DFT results

formula  space group  system  functional  volume [A^3/atom]  experimental value
InAl7N5P3  No. 6  -  GGA-PBEsol  14  -
zinc-blende CdSe  F-43m  +1.5% biaxial strain in the (111) plane  bond-order (force field)  28  unstrained CdSe (P63mc): volume 28.05 Å³/atom (diffraction)